hybrid DFT (HSE06) predicts that BeB2C2 (Pmmn) has an average volume per atom of 7.7 Å³ per atom.
HSE06+D3 predicts that Cd2TeS (P3m1) has an average volume per atom of 28.8 Å³ per atom.
r2SCAN+rVV10 predicts that Ga2SbP (I-42d) has an average volume per atom of 23.9 Å³ per atom.
hybrid DFT (HSE06) gives RbMgBO3 (P213) an average volume per atom of 14.0 Å³ per atom.
DFT (r2SCAN) gives InV2O5 (Cmcm) an average volume per atom of 12.1 Å³ per atom.
DFT (r2SCAN) predicts that Ti2Ge (P63/mmc) has an average volume per atom of 15.6 Å³ per atom.
DFT (r2SCAN) predicts that Mg2Hg (Pnma) has an average volume per atom of 20.8 Å³ per atom. In experiments on Mg2Hg (Pnma), the volume is 21.05 Å³/atom (diffraction).
r2SCAN+rVV10 predicts that SrPd3O6 (Cmmm) has an average volume per atom of 12.0 Å³ per atom.